Simulation summary

Within PBEsol, magnesite (MgCO3) (+0.8% biaxial strain parallel to (10-10)) is found to have a calculated energy band gap of 4.94 eV. YAs (Fm-3m) (lattice parameters set to YSb values) was studied in PBEsol (remark: doubtful), where its e-ph coupling constant equals 0.147 and its mean free path le of conduction electrons at 300 K equals 17.02 nm. In the lab, Mg3Sb2 (P-3m1) shows a bulk modulus of 38 GPa (trigonal CaAl2Si2-type, 300 K, equation of state fit to powder XRD). anti-La2O3-type Mg3Sb2 was studied in PBEsol, where its B0 equals 45 GPa. TiPtAl2 (P3m1) was studied in PET-MAD-S 1.6 (machine-learned potential), where its enthalpy of formation equals -0.44 eV/atom. TiCl2 (Fm-3m) was studied in r2SCAN, where its net spin moment equals 0.67 μB per atom. Within PBEsol, VAs (P63/mmc) is found to have a ΘD (elastic) of 480.4 K. Experiment gives TiC (Fm-3m) a Poisson's ratio of 0.19 (ceramic, 298 K, hot-pressed, pulse echo overlap), a longitudinal speed of sound of 10.12 km/s (ceramic, ultrasonic pulse-echo), a transverse speed of sound of 6.1 km/s (ceramic, 96% dense, pulse-echo ultrasonic) and a Debye temperature of 929 K (300 K). Within PBEsol, rock salt TiC is found to have a Poisson's ratio from the Hill-averaged bulk and shear moduli of 0.215, a longitudinal sound velocity vl (polycrystalline) of 10.18 km/s, a speed of sound (shear waves, polycrystal) of 6.136 km/s and a ΘD (elastic) of 941.0 K. K2NiF4-type Sr2TiO4 (uniaxially strained by -0.5% along [001]) was studied in rigid-ion Morse (force field), where its total energy per atom referenced to zero strain equals 0.162 meV/atom and its stress along the uniaxial loading direction (positive for tension) equals -0.752 GPa. AlB2 (P6/mmm) was studied in optB88-vdW, where its density of states within about 0.4 eV of the Fermi energy equals 0.128 states/eV per atom. Within PBEsol, GaAlPSb (Pmm2) (uniaxially strained by -1.2% along [010]) is found to have a longitudinal sound velocity vl (polycrystalline) of 5.240 km/s, a speed of sound (shear waves, polycrystal) of 2.950 km/s and a ΘD (elastic) of 338.2 K. Hf2ZrTiN4 (I4/mmm) was studied in PBEsol, where its cell volume per atom equals 11.1 Å³/atom. Within LDA, Ge2STe (R3m) (+0.5% biaxial strain parallel to (0001)) (remark: doubtful) is found to have an orientationally averaged effective hole mass (harmonic average) of 0.222 m₀. Experiment gives BN (hexagonal (layered), P63/mmc) a smallest direct gap of 6.42 eV (film, 300 K, photocurrent excitation spectroscopy). Within PBE+D3(BJ), w-BN is found to have a calculated smallest direct gap of 8.274 eV. Within LDA, 2H-SnS2 (P-3m1) (+0.75% biaxial strain in the (0001) plane) is found to have a CBM effective mass of 0.35 m₀. Within r2SCAN, YScAlN3 (P3m1) is found to have a calculated energy band gap of 0.76 eV. Within PET-OMat-S (machine-learned potential), HfZrN2 (R3m) is found to have a B0 of 180 GPa. VCl2 (Fm-3m) was studied in PBEsol, where its density of states within about 0.2 eV of the Fermi energy equals 0.714 states/eV per atom, its average Fermi velocity equals 2.062 10⁵ m/s, its near-EF spin polarization equals 100 % and its maximum local spin moment equals 2.582 μB. Within r2SCAN, ZrWC2 (P-6m2) is found to have an elastic constant C33 of 639.1 GPa, an elastic constant C44 of 107.5 GPa, a direction-averaged Drude plasma frequency of 3.408 eV, a ħω_p,ab of 2.862 eV, a c-axis Drude plasma frequency of 4.297 eV and a product of resistivity and electron mean free path, averaged over directions of 26.66 10⁻¹⁶ Ω m². wurtzite MgSe (P63mc) was studied in PBEsol, where its G_Hill equals 14.51 GPa, its Young's modulus (Voigt–Reuss–Hill average) equals 39.54 GPa, its elastic constant C11 equals 69.22 GPa, its elastic constant C12 equals 41.25 GPa and its elastic constant C13 equals 35.74 GPa. As measured, SrC2 (I4/mmm) has a volume of 19.09 Å³/atom (diffraction). tetragonal SrC2 was studied in PBEsol, where its cell volume per atom equals 18.4 Å³/atom. Within PBEsol, MgBNi3 (Pm-3m) is found to have a mass density of 6.286 g/cm³, an average distance from each atom to its closest neighbor of 2.069 angstrom, an a-axis lattice constant of 3.821 angstrom and an average of the 6 shortest interatomic distances from the B site of 1.911 angstrom. TaNbB2 (P-6m2) was studied in PET-MAD-S 1.6 (machine-learned potential), where its elastic constant C44 equals 120.2 GPa, its Poisson's ratio from the Hill-averaged bulk and shear moduli equals 0.266, its longitudinal sound velocity vl (polycrystalline) equals 6.022 km/s, its speed of sound (shear waves, polycrystal) equals 3.401 km/s and its ΘD (elastic) equals 460.0 K. antifluorite Li2S (at 20 GPa) was studied in PBEsol, where its calculated smallest direct gap equals 5.037 eV. YCuAs2 (P4/nmm) was studied in PET-OMAD-S (machine-learned potential), where its lowest optical-branch frequency at the BZ center (negative for an imaginary mode) equals 47.86 cm-1.